DFT results

SevenNet-0 (machine-learned potential) gives IrV₂NbO₈ in No. 65 an atomic volume of 11.1 Å³ per atom.

DFT (PBEsol) gives HfTa₂Nb₂C₅ in No. 2 (P1̄ ordered phase) a formation enthalpy of -0.74 eV atom⁻¹.

MACE-MPA-0 (machine-learned potential) predicts that CuZn₂O₃ in No. 156 has a c44 of 22.39 GPa.

PBE+U predicts that Pb₃ZnV₂O₉ in No. 164 has a formation enthalpy of -1.90 eV atom⁻¹.

PET-OMat-S (machine-learned potential) gives MnZnS₂ in No. 8 (+1.5% (001) biaxial strain, out-of-plane dimension fixed) an E_strained − E_unstrained of 4.207 meV atom⁻¹ and a ⟨σ_∥⟩ (tension positive) of 2.054 GPa.

DFT (r2SCAN) predicts that Ga2PSb in P-4m2 (P-4m2 order with 33% unlike pairs) has an atomic volume of 24.3 Å³ per atom.

HSE06@PBE predicts that CsRbSiBrI₅ in No. 44 (+1.6% biaxial strain parallel to (001)) has a theoretical band-gap energy of 1.18 eV.

DFT (r2SCAN) predicts that NbMnCoAl in No. 216 (-0.5% biaxial strain parallel to (001)) has an atomic volume of 12.8 Å³ per atom.

DFT (PBEsol) predicts that yttrium orthotantalate in No. 115 has a hole conductivity effective mass (directional harmonic mean) of 1.340 m_e.

PET-OMAD-S (machine-learned potential) gives KNaZn₂F₆ in No. 225 (under 6 GPa) (remark: without LO-TO splitting) a highest Γ-point phonon frequency of 600 cm-1.

PET-OMat-S (machine-learned potential) predicts that Pb₃Ga₈ in No. 71 has an atomic volume of 23.4 Å³ per atom.

rev-vdW-DF2 gives InGa₃S₄ in No. 156 an effective mass of electrons of 0.17 m_e.

DFT (r2SCAN) gives zircon-type LuVO4 in I41/amd (+3% uniaxial strain along [001]) an effective mass of electrons of 1.19 m_e.

DFT (PBE) predicts that TiWGe2Si2 in Amm2 has a formation enthalpy of -0.24 eV atom⁻¹.

MACE-MPA-0+D3(BJ) (machine-learned potential) predicts that zirconium titanate in No. 141 (+1% biaxial strain parallel to (100)) has an E_strained − E_unstrained of 3.026 meV atom⁻¹ and a ⟨σ_∥⟩ (tension positive) of 3.759 GPa.

DFT (LDA) predicts that CuSbBr₄ in No. 10 (under 4 GPa) has a lattice parameter a of 5.936 Å, a unit-cell edge length b of 3.743 Å, a c of 6.504 Å, a ρ of 5.807 g/cm^3, a ⟨d_NN⟩ of 2.548 Å and a minimum distance from Cu to its nearest neighbors of 2.498 Å.

SevenNet-l3i5 (machine-learned potential) predicts that In3P2Sb in I-4m2 has an atomic volume of 29.7 Å³ per atom.

DFT (PBEsol) gives CdHgSe₂ in No. 115 an atomic volume of 28.6 Å³ per atom.

DFT (PBEsol) gives ZrTiSi4 in C2/m (-0.8% biaxial strain in the (100) plane) a lattice parameter a of 14.06 Å, a unit-cell edge length b of 3.576 Å, a c of 7.158 Å, a ρ of 4.641 g/cm^3, a ⟨d_NN⟩ of 2.496 Å and a minimum distance from Si to its nearest neighbors of 2.343 Å.

DFT (PBE) gives Pb₅S₂Se₂Te in No. 107 (I4mm chemical order, 20% hetero-pairs) a relative energy vs. the I4mm ordering with 60% heteroatomic pairs of -1.204 meV atom⁻¹.

GFN1-xTB (tight binding) predicts that Ga3P2As in P3m1 has an atomic volume of 23.0 Å³ per atom.

SevenNet-0 (machine-learned potential) gives lead zirconate titanate 50/50 in No. 25 (remark: without LO-TO splitting) a highest Γ-point phonon frequency of 714 cm-1.

DFT (LDA) gives PbHgS₂ in No. 166 (under 6 GPa) (remark: without LO-TO splitting) a highest Γ-point phonon frequency of 266 cm-1.

Experiment gives Co2Si (Pnma) a volume of 10.89 Å³/atom (diffraction). MACE-MPA-0 (machine-learned potential) gives Co2Si in P63/mmc an atomic volume of 10.8 Å³ per atom.

DFT (r2SCAN) gives SnGeO2 in Cm a hole conductivity effective mass (directional harmonic mean) of 1.029 m_e.

DFT (PBE) predicts that Ti4C3N in Pm-3m (on the lattice of Hf4C3N) has a Poisson's ratio (Voigt–Reuss–Hill average) of 0.121, a polycrystalline longitudinal sound velocity of 7.422 km/s, a polycrystalline shear wave velocity of 4.872 km/s and a Θ_D (elastic) of 687.9 K.

DFT (PBE) gives DyY₂O₄Cl in No. 123 a formation enthalpy of -3.20 eV atom⁻¹.

MACE-MPA-0 (machine-learned potential) gives HfSnSe4 in Cmmm an atomic volume of 27.1 Å³ per atom.

rev-vdW-DF2 gives Ga₄SeS₃ in No. 164 (P3̄m1 chemical order, 17% hetero-pairs) (remark: doubtful: it includes the strain energy of another functional's geometry) a formation enthalpy of -0.73 eV atom⁻¹.

SevenNet-l3i5 (machine-learned potential) predicts that Fe₅Co₄Pt in No. 123 has a Hill-averaged shear modulus G_H of 83.88 GPa, an E_VRH of 222.2 GPa, a c11 of 286.8 GPa, a c12 of 139.3 GPa, a c13 of 193.8 GPa and a c33 of 284.4 GPa.

PET-OMAD-S (machine-learned potential) predicts that ZrTi₃N₄ in No. 123 has an atomic volume of 10.0 Å³ per atom.

As measured, unstrained GeZrO4 (I41/a) has a volume of 10.41 Å³/atom (diffraction). rigid-ion Morse (force field) gives GeZrO₄ in No. 65 (uniaxially strained by +2% along [010]) an atomic volume of 11.2 Å³ per atom.